First-principles data

Task: estimate the DFT (r2SCAN) result for Re on the Si site (Re_Si) in fluorite-type cobalt disilicide in Fm-3m (1 in every 16 substituted).
Answer: ΔE_sub 0.7 eV

Task: estimate the BLYP+D3 result for Bi4Sb2Se9 in C2/m.
Answer: electron band mass 0.16 m_0

Task: estimate the DFT (r2SCAN) result for BaCaIr2O8 in C2.
Answer: enthalpy of formation -1.5 eV/atom

Q: What does DFT (r2SCAN) give for Ti3Ta2NbRu6 in P4mm?
A: The DOS near E_F (about ±0.4 eV) is 0.984 states/eV per atom.

Q: What does r2SCAN+rVV10 give for Pb on the In site (Pb_In) (12-fold site) in Ca3In4Ge2 in P31m (1 in every 12 substituted)?
A: The ΔE_sub is 0.4 eV.

Task: estimate the SevenNet-0 (machine-learned potential) result for a neutral interstitial Li atom (Li_i) in NaAlP2S6 in Fdd2 (40-atom host supercell, chemical potentials taken from the elemental phases).
Answer: E_f -2.1 eV

Q: What does LDA (VWN) give for an ultrathin sheet of Ga2TeS in C2/m (2-layer-thick film)?
A: The electron band mass is 0.17 m_0.

Q: What does PET-OMAD-S (machine-learned potential) give for Ag2ZnGeS4 in Pmn2_1?
A: The Hill shear modulus is 20.73 GPa, the modulus of elasticity (Hill average) is 56.29 GPa, the ν_VRH is 0.357, the longitudinal sound velocity v_l (polycrystalline) is 4.413 km/s, the isotropic aggregate V_S is 2.079 km/s and the Debye temperature from elastic constants is 253.1 K.

Q: What does hybrid DFT (HSE06) give for Ta3TiC3Si in Cm?
A: The calculated bandgap energy is 0.0 eV.

Task: estimate the DFT (r2SCAN) result for Au on the Si site (Au_Si) in barium disilicide (BaSi2) in P6/mmm (dopant: Au, 6.25%).
Answer: lattice constant a 4.172 angstrom, lattice parameter c 5.079 angstrom, avg. dopant–NN distance (3 neighbors) 2.421 angstrom and ΔV_atom/V_atom 1.730 %

Q: What does DFT-PBEsol give for a neutral Nb-on-Ti antisite (Nb_Ti) in Ti4Nb4Rh in I4/mmm (27-atom supercell)?
A: The DOS near E_F (about ±0.4 eV) is 1.299 states/eV per atom.

Q: What does r2SCAN+rVV10 give for Be on the Ga site (Be_Ga) (site 1 of 5) in In3Ga5P2As6 in P1 (1 in every 10 substituted)?
A: The ΔE_sub is 0.8 eV.

Q: What does HISS give for a sheet of H2Cd2O3 in P-3m1 (2 layers)?
A: The calculated bandgap energy is 3.2 eV.

Q: What does MS-B86bl give for the (110) surface of BaScAgS2Se in Cmcm (d_slab = 11.5 Å)?
A: The electron affinity is 2.6 eV.

Task: estimate the hybrid DFT (HSE06) result for the (110) surface of Y2PdGe in Amm2 (d_slab = 11.5 Å) (remark: doubtful: it includes the strain energy of another functional's geometry).
Answer: surface energy σ 1.1 J/m2

Q: What does DFT (r2SCAN) give for Zn substituting for Si in C40 CrSi2 in P6222 (1 in 18)?
A: The net spin magnetic moment per cell is 1.949 μ_B and the largest atomic spin magnetic moment is 0.621 μ_B.

Task: estimate the DFT-PBEsol result for MnFe3Co2Si2 in P-4m2.
Answer: DOS near E_F (about ±0.4 eV) 0.622 states/eV per atom, spin polarisation near the Fermi level 46.99 %, largest atomic spin magnetic moment 2.601 μ_B, magnetocrystalline anisotropy energy (positive for an easy axis) -0.001 meV/atom, MAE density (easy axis if positive) -0.020 MJ/m³ and orbital magnetic moment μ_L of the most magnetic species 0.013 μ_B

Task: estimate the DFT (r2SCAN) result for a (001) slab of YAgS2 (thickness t ≈ 12 Å (ordered-cell indices), O substitution at the outermost S sites).
Answer: valence band maximum below the vacuum level 3.6 eV

Task: estimate the DFT-PBEsol result for Sc3Co2RhPt6 in C2/m.
Answer: mixing enthalpy with respect to P4/mmm ScRhPt2 and P4/mmm ScCoPt2 5.094 meV/atom, ν_VRH 0.285, longitudinal sound velocity v_l (polycrystalline) 4.859 km/s, isotropic aggregate V_S 2.663 km/s and Debye temperature from elastic constants 360.6 K

Q: What does LAK give for L21 Co2FeAl?
A: The DOS near E_F (about ±0.4 eV) is 0.609 states/eV per atom, the spin polarisation near the Fermi level is -43.47 % and the largest atomic spin magnetic moment is 3.012 μ_B.
Experimentally, CoFe0.5Al0.5 (Pm-3m) has an ordered moment of 2.68 μB (film, 10 nm, for Fe, 300 K, XMCD sum rules).

Task: estimate the DFT (r2SCAN) result for a neutral Cr monovacancy (V_Cr) in Hf4CrN5 in R-3m (40-atom host supercell, chemical potentials taken from the elemental phases).
Answer: E_f 0.1 eV

Task: estimate the hybrid DFT (HSE06) result for In6P2AsSb3 in Pm.
Answer: calculated width of the largest electronic gap close to E_F 0.247 eV and calculated ε(lowest unoccupied) − ε(highest occupied) 0.247 eV

Task: estimate the rMS-RPBEl result for In on the Al site (In_Al) in Ta5AlSi2 in Fmmm (1 in every 4 substituted) (remark: doubtful: it includes the strain energy of another functional's geometry).
Answer: ΔE_sub 1.2 eV

Q: What does DFT (r2SCAN) give for Cr on the Mn site (Cr_Mn) in MnCoB2 in Pmc2_1 (dopant: Cr, 12.5%)?
A: The DOS near E_F (about ±0.4 eV) is 0.481 states/eV per atom, the spin polarisation near the Fermi level is -41.04 %, the net spin magnetic moment per cell is 18.13 μ_B and the largest atomic spin magnetic moment is 2.250 μ_B.

Task: estimate the hybrid DFT (HSE06) result for Sc2S2Se in Immm.
Answer: enthalpy of formation -2.1 eV/atom

Q: What does PET-OMat-S (machine-learned potential) give for TiCu2Ag6 in Immm?
A: The Hill shear modulus is 23.22 GPa, the modulus of elasticity (Hill average) is 64.59 GPa, the Γ-point frequency of the computational cell's topmost phonon branch is 213.1 1/cm, the mixing enthalpy with respect to I4/mmm TiCu8 and I4/mmm TiAg8 is 63.68 meV/atom, the ν_VRH is 0.391 and the longitudinal sound velocity v_l (polycrystalline) is 3.748 km/s.

Q: What does DFT (r2SCAN) give for the (110) surface of TiW in Cmme (d_slab = 5.1 Å)?
A: The surface energy σ is 2.9 J/m2.

Task: estimate the r2SCAN+rVV10 result for the (11-20) surface of HNiOCl in P6_3mc (d_slab = 8.3 Å).
Answer: surface energy σ 0.7 J/m2

Q: What does DFT-PBEsol give for neutral interstitial N (N_i) in KH2N in P2_12_12 (32-atom host supercell, chemical potentials taken from the elemental phases)?
A: The E_f is 1.4 eV.

Q: What does PET-OMAD-S (machine-learned potential) give for TiNb4 in C2/m?
A: The Hill shear modulus is 19.04 GPa, the modulus of elasticity (Hill average) is 54.58 GPa, the ν_VRH is 0.433, the longitudinal sound velocity v_l (polycrystalline) is 4.478 km/s, the isotropic aggregate V_S is 1.537 km/s and the Debye temperature from elastic constants is 201.2 K.

Task: estimate the hybrid DFT (HSE06) result for the (110) surface of Sc2Ag3Ga2 in Cmmm (d_slab = 12.0 Å) (remark: doubtful: the differences between the cells may be largely numerical noise or rounding).
Answer: workfunction 3.8 eV

Q: What does PBEsol+DMFT give for a neutral interstitial H atom (H_i) in RuPb3O6 in Cmc2_1 (40-atom supercell)?
A: The long-time d-shell moment in the paramagnet (maximum over sites) is 1.284 μ_B and the maximum instantaneous local moment of a d shell is 1.968 μ_B.